DFT results

| compound | space group | case | functional | remark | result | lab value |
|---|---|---|---|---|---|---|
| CaLaPd4Ga2 | P-6m2 | - | DFT-PBEsol | - | elastic constant C33 92.34 GPa; elastic constant C44 27.70 GPa; Poisson's ratio (Hill average) 0.314; longitudinal speed of sound in a polycrystal 3.964 km/s; transverse speed of sound in a polycrystal 2.065 km/s; elastic Debye temperature 256.2 K | - |
| BaSc4Ga5 | P4/mmm | - | DFT-r2SCAN | - | density of states within about 0.4 eV of the Fermi level 0.551 states/eV per atom | - |
| (110)-oriented Ti4Nb3 surface | I4/mmm | 4.6 Å slab | DFT-r2SCAN | - | work function 4.38 eV | - |
| Ba6Au2Al | Fmmm | (100) surface, 11.4 Å film | PET-OMAD-S (machine-learned potential) | - | surface energy 0.31 J/m² | - |
| Cd3Hg2SeTe4 | Imm2 | - | MACE-MPA-0 (machine-learned potential) | - | lowest optical phonon at the zone centre (negative if imaginary) 22.74 cm⁻¹ | - |
| (10-11)-oriented La6NbO12 surface | R-3 | 13.2 Å slab | DFT-PBEsol | - | work function 5.29 eV | - |
| cubic SrFeO3 | - | - | HISS | - | bulk modulus 177 GPa | bulk modulus = 146 GPa |
| HfPt2NiSi4 | Pm | - | DFT-r2SCAN | - | density of states within about 0.4 eV of the Fermi level 0.332 states/eV per atom | - |
| (100)-oriented LiMgCl2Br surface | P21/m | 12.5 Å slab | DFT-HSE06 | - | ionization energy 8.07 eV | - |
| (001)-oriented Ag2ZnF5 surface | Cmcm | 5.3 Å slab | DFT-r2SCAN | - | work function 6.64 eV | - |
| (11-20)-oriented BaAgBi surface | P-6m2 | 4.9 Å slab | DFT-HSE06 | - | ionization energy 3.31 eV | - |
| TaS2H | R3m | two-dimensional structure, N = 4 layers | rev-vdW-DF2 | - | cleavage energy 0.36 J/m² | - |
| (100)-oriented In3GaP4 surface | I-42m | 11.5 Å slab | DFT-r2SCAN | - | electron affinity 4.02 eV | - |
| hcp Co | - | - | TM | - | density of states within about 0.4 eV of the Fermi level 0.911 states/eV per atom; spin polarisation near the Fermi level -66.77 %; largest spin moment on one atom 1.674 μB | ordered moment = 1.71 μB (powder, for Co) |
| (010)-oriented Mg2GeSiO6 surface | P21/c | 5.0 Å slab | DFT-r2SCAN | - | electron affinity 2.99 eV | - |
| (001)-oriented LaPtGe2 surface | Cmcm | 11.0 Å slab | DFT-PBEsol | - | work function 3.91 eV | - |
| MnPdNiGa | I-4m2 | - | HISS | - | density of states within about 0.2 eV of the Fermi level 0.266 states/eV per atom; spin polarisation near the Fermi level -2.95 %; largest spin moment on one atom 4.279 μB | - |
| In2AlBP4 | Amm2 | Ga-on-Al substitution (GaAl), 1 of 4 replaced | DFT-HSE06 | - | computed widest gap near the Fermi level 0.984 eV; computed gap between filled and empty levels 0.984 eV | - |
| Hf2Pd2Te7Cl | C2/m | small pair separation | MS-PBEl | - | density of states within about 0.4 eV of the Fermi level 0.403 states/eV per atom | - |
| cubic antiperovskite Ba3SnO | - | Br-on-O substitution (BrO), 1 of 8 replaced | AM05 | doubtful | net spin moment of the cell 0.463 μB; largest spin moment on one atom 0.006 μB | - |
| HfTaNb | I4mm | - | DFT-PBEsol | - | elastic Debye temperature 240.6 K | HfTaNb (alloy, Im-3m): Debye temperature = 189 K (calorimetric, relaxation calorimetry) |
| Sc5NCl8 | C2/m | neutral missing Sc atom (VSc) (12-fold site), 28-atom supercell, elemental reference states | DFT-PBEsol | doubtful | formation energy 2.14 eV | - |
| GeSi12C | R3m | P-on-Ge substitution (PGe), 1 of 4 replaced | DFT-PBEsol | - | substitution energy -0.14 eV | - |
| SrPd2Ga | P63/mmc | neutral interstitial H atom (H_i), 32-atom supercell, elemental reference states | PET-OMat-S (machine-learned potential) | - | formation energy -0.39 eV | - |
| PtSeTe | C2/m | neutral missing Se atom (VSe), 36-atom supercell, elemental reference states | DFT-HSE06 | doubtful: it includes the strain energy of another functional's geometry | formation energy 1.70 eV | - |
| Sc3InS6 | R3 | Sb-on-S substitution (SbS) (site 2 of 2), 1 of 24 replaced | TASK | - | net spin moment of the cell 1 μB; largest spin moment on one atom 0.335 μB | - |
| BaLaNiBiO6 | Cm | neutral Ba vacancy, 40-atom cell, from the pure elements | WC | doubtful: it includes the strain energy of another functional's geometry | formation energy 7.28 eV | - |
| ilmenite-type NiTiO3 | - | Al-on-Ti substitution (AlTi), 1 of 8 replaced | DFT-r2SCAN | not the ground state | net spin moment of the cell 15 μB; largest spin moment on one atom 1.634 μB | - |
| TaNbW4 | P-3m1 | Zr substituting for Ta, 1 in 6 | DFT-r2SCAN | - | substitution energy 0.80 eV | - |
| (11-20)-oriented KSrSb surface | P63/mmc | 11.5 Å slab | DFT-PBEsol | - | surface energy 0.49 J/m² | - |
| MoCr4Pt | F-43m | W-on-Cr substitution (WCr), 1 of 16 replaced | DFT-HSE06 | doubtful: the cell isn't fully relaxed | substitution energy -0.70 eV | - |
| Hf3Zr7Ga3Sb3 | P-62m | neutral Zr-on-Hf antisite (ZrHf), 32-atom supercell, elemental reference states | DFT-HSE06 | doubtful: it includes the strain energy of another functional's geometry | formation energy -0.34 eV | - |